Calculated properties

## Be2GeSiP4 (I-4, no. 82)
r2SCAN results
density: 2.95 g/cm³
energy above competing phases: 1 meV/atom
cohesive energy: 4.11 eV/atom

## LiPdBi (F-43m, no. 216)
r2SCAN results
bulk modulus: 67 GPa

## Ni15Zn4Al (115) (P4/mmm, no. 123)
r2SCAN results
adsorption energy of H2O by r2SCAN: -0.40 eV
adsorption energy of NH3 by r2SCAN: -0.76 eV
adsorption energy of H2O less that of NH3 by r2SCAN: 0.363 eV

## Ga4SnO8 (C2/m, no. 12)
r2SCAN results
density: 5.81 g/cm³
energy above competing phases: 10 meV/atom
cohesive energy: 4.90 eV/atom

## TiNb3C4 (Cmmm)
LDA results
density: 7.36 g/cm³
energy above competing phases: 1 meV/atom
states at Fermi level: 0.37 per eV per atom

## Tb2Pd5Ge2 (C2/m, no. 12)
r2SCAN results
remark: 4f levels left out
calculated band gap: 0.00 eV

## K2Mn3F8 (Cmmm, no. 65)
r2SCAN+U results
bulk modulus: 69 GPa

## CuMg3O4 (Pm-3m, no. 221)
r2SCAN results
formation energy: -2.42 eV/atom

## Li4MnW3O12 (P1, no. 1), neutral O-site vacancy
r2SCAN+U results
change of the net moment by a vacancy: 0.00 μB

## HfTaC2 (10-14) (R-3m, no. 166)
r2SCAN results
adsorption energy of whole NH3 in r2SCAN: -0.92 eV

## Al2VO5 (001) (Cmcm, no. 63)
r2SCAN+U+rVV10 results
surface energy: 1.23 J/m2

## HfTiC2 (10-14) (R-3m, no. 166)
r2SCAN results
remark: on (10−14), with the saddle 0.03 eV below the gas
barrier to splitting gaseous NH3 in r2SCAN: 0.00 eV

## Sr2BeSi2O7 (P-421m, no. 113)
HSE06 results
calculated least direct gap: 7.00 eV

## YSc4O (Cmcm, no. 63)
r2SCAN results
shear modulus: 43 GPa
Young's modulus: 106 GPa

## D03 Fe3Ga
r2SCAN results
volume: 12.1 Å³/atom
measured: Fe3Ga (Pm-3m): volume = 12.45 Å³/atom (diffraction)

## Sc4As3Se (010) (Cmmm, no. 65)
r2SCAN results
remark: on the ScAs side of (010), N next to Sc, H to As
energy of NH3's fragments side by side in r2SCAN: 0.64 eV

## Ta5Mo2 (C2/m, no. 12)
r2SCAN results
shear modulus: 81 GPa
Young's modulus: 216 GPa

## Sc2Mg (Cmcm, no. 63)
PBEsol results
mean surface energy of the equilibrium shape: 1.18 J/m²
share of the equilibrium shape on its main form of face: 28 %
flatness of the equilibrium shape: 1.141
elongation of the equilibrium shape: 1.03
sphericity of the equilibrium shape: 0.96
formation energy of a 5 nm particle: 0.184 eV per atom

## AgBi3 (Imm2, no. 44)
r2SCAN+rVV10 results
formation energy: 0.16 eV/atom

## Sc2Zn3Ga3 (Pmmm, no. 47)
MS2 results
density: 6.33 g/cm³
states at Fermi level: 0.39 per eV per atom

## α-CuV2O6 (P-1, no. 2)
r2SCAN+U+rVV10 results
volume: 10.7 Å³/atom

## Ni2Co3O8 (Imm2, no. 44)
r2SCAN results
formation energy: -1.17 eV/atom

## C36 MgNi2 (10-10) (P63/mmc, no. 194)
r2SCAN results
remark: on (10−10), C next to Ni, O to Mg
barrier to splitting adsorbed CO2 in r2SCAN: 0.47 eV

## Li3V6O16 (10-1) (Pm, no. 6)
r2SCAN results
adsorption energy of whole CH4 in r2SCAN: -0.21 eV